Calculated properties

Compound; Space group; Case; Method; Remark; Result; measured
AuIn₂; -; (110)-oriented slab, about 9 Å thick; WC; -; work function 4.29 eV; -
(110)-oriented ScInAl₂N₄ surface; Imma; 10.8 Å film; PBE; -; electron affinity 2.66 eV; -
(100)-oriented YScPb surface; I4/mmm; 4.5 Å film; PBE; -; "mean distance to the nearest neighbour 3.061 Å; distance between the film's outermost nuclei 2.478 Å; shortest distance between two atoms 3.013 Å"; -
Sc₃GaO₆; R3̄; -; SCAN; doubtful: it includes the strain energy of another functional's geometry; formation energy -3.36 eV per atom; -
alpha-LiAlO2; R-3m; -; HSE06@PBE; -; calculated smallest direct gap 8.417 eV; -
WMoO6; Pmc21; -; rVV10; -; lowest optical phonon at the zone centre (negative if imaginary) 42.65 cm⁻¹; -
(100)-oriented Nb₂S₅ surface; C2; 11.7 Å film; HSE06+D3(BJ); -; ionization potential 6.88 eV; -
trigonal Te; -; -; LAK; doubtful: it relaxed to a cell whose proportions differ from the given one's by over 8%; volume 42.1 Å³ per atom; volume 33.94 Å³/atom (diffraction)
MnPd₂; Pnma; chromium substitutional on manganese, 1 in 8; PET-OMat-S (machine-learned potential); -; substitution energy 0.83 eV; -
Si₂CGe; R3m; boron substitutional on carbon (site 2 of 2), 1 in 8; GFN1-xTB (tight binding); -; density of states within about 0.4 eV of the Fermi level 0.107 states/eV per atom; -
IrNiSi₄; C2/m; -; LDA; -; "lattice constant a 6.751 Å; lattice constant b 3.905 Å; lattice constant c 6.762 Å; density 7.170 g/cm³; mean distance to the nearest neighbour 2.351 Å; mean distance from Ir to its 8 nearest neighbours 2.425 Å"; -
RuRh; R-3m; (11-20) surface, 4.0 Å film; MACE-MPA-0 (machine-learned potential); -; surface energy 2.62 J/m²; -